Simulation summary

Within RPA@r2SCAN, Ti2MoPd [P4/mmm, #123] is found to have a formation energy per atom of -0.40 eV/atom.

ZnGa2SiN4 [I-42m] was studied in HSE06 hybrid DFT, where its calculated E_gap equals 3.94 eV.

ordered Mg0.5Zn1.5OS [Pmm2, #25] was studied in HSE06 hybrid DFT, where its average distance between each Zn atom and its closest neighbour equals 2.022 Å.

PdAg [Pmmn, #59] was studied in DFT-LDA, where its atomic volume equals 15.1 Å^3/atom.

Ca2Se3 [I41md] was studied in DFT (PBEsol) (remark: without LO-TO splitting), where its highest optical phonon frequency at Γ equals 225 cm⁻¹.

Within DFT-LDA, ordered Cd0.5Zn0.5SnO3 [R3, #146] (remark: doubtful: it includes the strain energy of another functional's geometry) is found to have a formation energy per atom of -1.81 eV/atom.

Within SCAN+rVV10, lithium iodate (LiIO3) [P63, #173] (+1.6% biaxial strain in the (0001) plane) (remark: doubtful: the cell isn't fully relaxed) is found to have a ΔE vs. the undeformed cell of 3.051 meV/atom and a mean in-plane stress σ∥ (positive = tensile) of 1.983 GPa.

stannite-type Cu2ZnGeTe4 (+1.5% uniaxial strain along [100], other dimensions held) was studied in r2SCAN meta-GGA, where its lowest zone-centre optic mode frequency (negative when imaginary) equals 56.26 cm⁻¹.

WMoIrCo [Pmmm, #47] (on the lattice of WMoIrPt) was studied in DFT (PBEsol), where its calculated E_gap equals 0.00 eV.

Ti3FeRh2 [P4/mmm, #123] was studied in PET-OMat-S (machine-learned potential), where its formation energy per atom equals -0.63 eV/atom.

BaPb3S4 [Cmmm, #65] was studied in DFT-LDA (remark: doubtful: it includes the strain energy of another functional's geometry), where its formation energy per atom equals -1.01 eV/atom.

ordered AlAs0.75Sb0.25 [Pmm2, #25] (+0.5% biaxial strain in the (001) plane) was studied in r2SCAN+rVV10, where its ΔE vs. the undeformed cell equals 0.392 meV/atom and its mean in-plane stress σ∥ (positive = tensile) equals 0.540 GPa.

Sr2AuP [Fm-3m, #225] was studied in DFT (PBEsol), where its atomic volume equals 25.4 Å^3/atom.

ordered Mg0.25Zn0.75Te [P-4m2, #115] was studied in r2SCAN+D3(BJ), where its calculated minimum direct band gap equals 1.967 eV. Measurements on Mg0.25Zn0.75Te (alloy, F-43m) find a band gap of 2.4 eV (UV-vis-NIR transmittance).

Within DFT-LDA, TiCu3 [Pm-3m] (on the lattice of TiPd3) is found to have a D(E) averaged from about 0.2 eV below to about 0.2 eV above EF of 1.576 states/eV per atom, an avg. Fermi velocity vF of 2.193 10⁵ m/s, a spin polarization around the Fermi energy of 25.32 % and a largest on-site spin moment of 0.558 μ_B.

Ni2Al [Cmc21, #36] was studied in PET-MAD-S 1.6 (machine-learned potential) (remark: without LO-TO splitting), where its highest optical phonon frequency at Γ equals 374 cm⁻¹.

Within r2SCAN+rVV10, barium metastannate (BaSnO3) [C2/m, #12] is found to have an atomic volume of 16.5 Å^3/atom. Experiment gives BaSnO3 (Pm-3m) a volume of 13.87 Å³/atom (diffraction).

Within DFT (PBEsol), Ti4C5 [I4/m, #87] is found to have a D(E) averaged from about 0.2 eV below to about 0.2 eV above EF of 0.376 states/eV per atom.

W2Mo2Te5SSe2 [Pm] was studied in r2SCAN+rVV10, where its ρ equals 8.159 g cm⁻³, its mean distance to the closest neighbouring atom equals 2.581 Å, its a equals 5.941 Å, its lattice parameter b equals 3.435 Å, its c equals 13.98 Å and its conventional unit-cell parameter β equals 98.09 degrees.

Nb2CoSi2 [Immm, #71] was studied in HISS, where its D(E) averaged from about 0.2 eV below to about 0.2 eV above EF equals 0.403 states/eV per atom.

AgTl2TaO4 [Cm] (on the lattice of KTl2TaO4) was studied in SevenNet-l3i5 (machine-learned potential), where its lowest zone-centre optic mode frequency (negative when imaginary) equals -31.10 cm⁻¹.

Within optB88-vdW, niobium hemicarbide (Nb2C) [P-3m1, #164] (-3.6% uniaxial strain along [0001]) is found to have an atomic volume of 13.9 Å^3/atom.

Within r2SCAN+rVV10, Co2CrS4 [P-42m, #111] (remark: doubtful) is found to have a net magnetic moment μ of 0.51 μB/atom.

Ca2Sn3O8 [C2/m, #12] was studied in optB88-vdW, where its calculated minimum direct band gap equals 2.527 eV.

Ba2Ga3Si [P-6m2, #187] was studied in r2SCAN meta-GGA, where its formation energy per atom equals -0.56 eV/atom.

Within HSE06 hybrid DFT, Pt3Se8 [R-3] is found to have an atomic volume of 20.7 Å^3/atom.

Within r2SCAN meta-GGA, W2C [P-31m] is found to have a D(E) averaged from about 0.2 eV below to about 0.2 eV above EF of 0.551 states/eV per atom.

Within r2SCAN meta-GGA, GaN [R3m] is found to have a lowest zone-centre optic mode frequency (negative when imaginary) of 90.29 cm⁻¹, a one-third of the trace of the high-frequency dielectric tensor of 5.478, a long-wavelength index of refraction (isotropic average) of 2.341 and an optical birefringence (extraordinary minus ordinary) of 0.015. As measured, GaN (wurtzite, P63mc) has an electronic permittivity of 5.35 (high-frequency) and a refractive index of 2.3 (infrared).

Within r2SCAN meta-GGA, vacancy-ordered double perovskite cesium hexabromoplatinate(IV) is found to have a calculated minimum direct band gap of 1.598 eV. In experiments on it, the optical gap is 1.88 eV (powder).

ZrMn2S6 [P-3m1, #164] was studied in r2SCAN+rVV10, where its largest on-site spin moment equals 3.266 μ_B.

ordered Ba0.2Sr0.8 [R-3m, #166] was studied in DFT (PBEsol), where its formation energy per atom equals 0.00 eV/atom.

Within DD-PBE0, 6H-carborundum [P63mc, #186] (+0.8% biaxial strain in the (0001) plane) is found to have a calculated E_gap of 2.90 eV. In the lab, unstrained SiC (6H, P63mc) shows a band gap of 3.02 eV.